How well do first-principles methods describe C6H4Cl8N2P4 (P21/c)?

Volume. Experiment gives 18.60 Å³/atom (100 K, diffraction). Calculations give 18.28 Å³/atom with r²SCAN+rVV10.